First-principles data

compound & symmetry & case & functional & result & experimental value \\
\hline
Sr2ZrTiO6 & P4/mmm & at 12 GPa & DFT-PBEsol & unit cell dimension a 5.552 Å; unit-cell edge length c 3.959 Å; theoretical density 5.584 g/cm^3; mean nearest-neighbour distance 2.099 Å; average nearest-neighbor distance at the 6-coordinate Zr site 2.011 Å & - \\
Ag1 Al3 Co2 & Cm & under 3 GPa pressure & DFT-PBE & unit cell dimension a 9.143 Å; cell length b 2.810 Å; unit-cell edge length c 6.514 Å; theoretical density 6.370 g/cm^3; mean nearest-neighbour distance 2.449 Å; shortest bond length from Ag to its first coordination sphere 2.510 Å & - \\
alpha-Si3N4 & P31c & - & DFT-PBEsol & unit cell dimension a 7.795 Å; unit-cell edge length c 5.650 Å; theoretical density 3.134 g/cm^3; mean nearest-neighbour distance 1.737 Å; shortest bond length from N to its first coordination sphere 1.731 Å; longest center-to-vertex distance in the N coordination polyhedron 1.758 Å & a = 7.75, c = 5.62 Å (α), density 3.18 g/cm³ (α hexagonal, theoretical density) \\
Co3 Ni3 Pd2 & Pm & (001) in-plane biaxial strain of -1% & DFT-PBE & unit cell dimension a 4.441 Å; cell length b 2.576 Å; unit-cell edge length c 8.417 Å; theoretical density 9.757 g/cm^3; mean nearest-neighbour distance 2.502 Å; shortest bond length from Ni to its first coordination sphere 2.448 Å & - \\
Co2 Ge1 Si1 & P2$_{1}$ & uniaxial strain ε = +1.5% along [100] & DFT-PBE & unit cell dimension a 4.604 Å; cell length b 4.517 Å; unit-cell edge length c 4.530 Å; theoretical density 7.707 g/cm^3; mean nearest-neighbour distance 2.346 Å; shortest bond length from Co to its first coordination sphere 2.324 Å & - \\
Cu2 H2 O1 S1 & Pm & uniaxial strain ε = -0.8% along [010] & DFT-PBE & unit cell dimension a 4.295 Å; cell length b 3.730 Å; theoretical density 4.133 g/cm^3; mean nearest-neighbour distance 1.485 Å; shortest bond length from Cu to its first coordination sphere 2.001 Å; longest center-to-vertex distance in the Cu coordination polyhedron 2.602 Å & - \\
MgGeTe3 & Pm & -2.4% biaxial strain in the (001) plane & rev-vdW-DF2 & unit cell dimension a 9.763 Å; cell length b 4.223 Å; unit-cell edge length c 14.17 Å; theoretical density 5.454 g/cm^3; mean nearest-neighbour distance 2.825 Å; shortest bond length from Te to its first coordination sphere 2.787 Å & - \\
Zr4Cr3N7 & C2/m & -1% uniaxial strain along [100] & DFT-PBEsol & unit cell dimension a 9.583 Å; cell length b 4.450 Å; unit-cell edge length c 6.993 Å; theoretical density 6.964 g/cm^3; mean nearest-neighbour distance 2.109 Å; shortest bond length from Zr to its first coordination sphere 2.161 Å & - \\
SnSiO4 & F-43m & - & DFT-PBEsol & unit cell dimension a 8.141 Å; theoretical density 2.595 g/cm^3; mean nearest-neighbour distance 1.670 Å; shortest bond length from O to its first coordination sphere 1.624 Å; longest center-to-vertex distance in the O coordination polyhedron 1.624 Å & - \\
EuAuIn4Ga & Pnma & - & PBE+U & unit cell dimension a 18.77 Å; cell length b 4.943 Å; unit-cell edge length c 7.633 Å & - \\
La2 Lu1 O6 Y1 & Pm & - & DFT-PBEsol & unit cell dimension a 5.910 Å; cell length b 3.784 Å; unit-cell edge length c 6.467 Å; theoretical density 7.324 g/cm^3; mean nearest-neighbour distance 2.269 Å; conventional unit cell angle β 91.20 degrees & - \\
Al1 In3 N1 Sb3 & R3m & (0001) in-plane biaxial strain of -1.2% & DFT-PBEsol & unit cell dimension a 8.383 Å; unit-cell edge length c 10.49 Å; theoretical density 5.859 g/cm^3; mean nearest-neighbour distance 2.318 Å; shortest bond length from In to its first coordination sphere 2.253 Å; longest center-to-vertex distance in the In coordination polyhedron 2.253 Å & - \\
AlTaO4 & P-4m2 & at 4 GPa & DFT-PBEsol & unit cell dimension a 3.371 Å; unit-cell edge length c 5.056 Å; theoretical density 7.860 g/cm^3; mean nearest-neighbour distance 1.905 Å; average nearest-neighbor distance at the 4-coordinate Al site 1.903 Å & AlTaO4 (alumotantite, Pbcn) at ambient pressure: density 7.47 g/cm³ \\
Fe1 Ge1 O4 V1 & P2$_{1}$2$_{1}$2$_{1}$ & - & PBE+U & unit cell dimension a 5.074 Å; cell length b 6.237 Å; unit-cell edge length c 10.72 Å & - \\
FePt2Ni9 & Cmmm & +4.5% biaxial strain in the (001) plane & DFT-PBE & unit cell dimension a 5.360 Å; cell length b 16.07 Å; unit-cell edge length c 3.398 Å; theoretical density 11.06 g/cm^3; mean nearest-neighbour distance 2.517 Å; shortest bond length from Fe to its first coordination sphere 2.473 Å & - \\
Co2PdPtNi2 & P3m1 & +1.6% uniaxial strain along [0001] & DFT-PBEsol & unit cell dimension a 2.597 Å; unit-cell edge length c 12.62 Å; theoretical density 12.09 g/cm^3; mean nearest-neighbour distance 2.487 Å; shortest bond length from Pt to its first coordination sphere 2.597 Å; longest center-to-vertex distance in the Pt coordination polyhedron 2.679 Å & - \\
BaSb2O6 & P-31m & +1.6% biaxial strain in the (0001) plane & DFT-PBEsol & unit cell dimension a 5.433 Å; unit-cell edge length c 5.687 Å; theoretical density 5.447 g/cm^3; mean nearest-neighbour distance 2.102 Å; shortest bond length from O to its first coordination sphere 2.026 Å; longest center-to-vertex distance in the O coordination polyhedron 2.026 Å & unstrained BaSb2O6 (PbSb2O6 type, P-31m): a = 5.3, c = 5.75 Å \\
51R-SiC & R3m & +1.5% biaxial strain in the (0001) plane & DFT-PBE & unit cell dimension a 3.141 Å; unit-cell edge length c 128.7 Å; theoretical density 3.087 g/cm^3; mean nearest-neighbour distance 1.903 Å; shortest bond length from Si to its first coordination sphere 1.900 Å; longest center-to-vertex distance in the Si coordination polyhedron 1.918 Å & unstrained SiC (51R, R3m): a = 3.073, c = 128.17 Å, density 3.218 g/cm³ (300 K) \\
paraelectric LiNbO3 & R-3c & at 3 GPa & DFT-PBEsol & unit cell dimension a 5.150 Å; unit-cell edge length c 13.57 Å; theoretical density 4.726 g/cm^3; mean nearest-neighbour distance 1.945 Å; shortest bond length from Li to its first coordination sphere 1.938 Å; longest center-to-vertex distance in the Li coordination polyhedron 1.938 Å & LiNbO3 (R-3c) at ambient pressure: a = 5.138, c = 13.499 Å (diffraction); LiNbO3 (R3c) at ambient pressure: density 4.7 g/cm³ (single crystal, Li-deficient) \\
Nb1 Re1 S2 Se2 & P$\bar{6}$m2 & uniaxial strain ε = +1% along [1$\bar{1}$00] & r2SCAN+D3(BJ) & unit cell dimension a 3.369 Å; unit-cell edge length c 12.28 Å; theoretical density 6.947 g/cm^3; mean nearest-neighbour distance 2.488 Å; shortest bond length from Re to its first coordination sphere 2.404 Å; longest center-to-vertex distance in the Re coordination polyhedron 2.412 Å & - \\
C5 Hf1 Ta2 W2 & Imm2 & uniaxial strain ε = -1.2% along [010] & DFT (r2SCAN) & unit cell dimension a 3.156 Å; cell length b 4.405 Å; unit-cell edge length c 15.77 Å; theoretical density 14.66 g/cm^3; mean nearest-neighbour distance 2.202 Å; shortest bond length from W to its first coordination sphere 2.197 Å & - \\
Ba3HfSn2O9 & P4/mmm & - & DFT (r2SCAN) & unit cell dimension a 4.151 Å; unit-cell edge length c 12.40 Å; theoretical density 7.555 g/cm^3; mean nearest-neighbour distance 2.240 Å; shortest bond length from Ba to its first coordination sphere 2.916 Å; longest center-to-vertex distance in the Ba coordination polyhedron 2.942 Å & - \\
As3 Ga5 Sb2 & Cm & (001) in-plane biaxial strain of -3.6% & DFT-PBEsol & unit cell dimension a 13.21 Å; cell length b 3.990 Å; unit-cell edge length c 10.16 Å; theoretical density 5.701 g/cm^3; mean nearest-neighbour distance 2.450 Å; shortest bond length from Sb to its first coordination sphere 2.570 Å & - \\
O6 Ru1 Sr2 Ti1 & I4/m & - & DFT-PBE & unit cell dimension a 5.561 Å; unit-cell edge length c 7.907 Å; theoretical density 5.708 g/cm^3; mean nearest-neighbour distance 2.105 Å; shortest bond length from O to its first coordination sphere 1.963 Å; longest center-to-vertex distance in the O coordination polyhedron 1.988 Å & - \\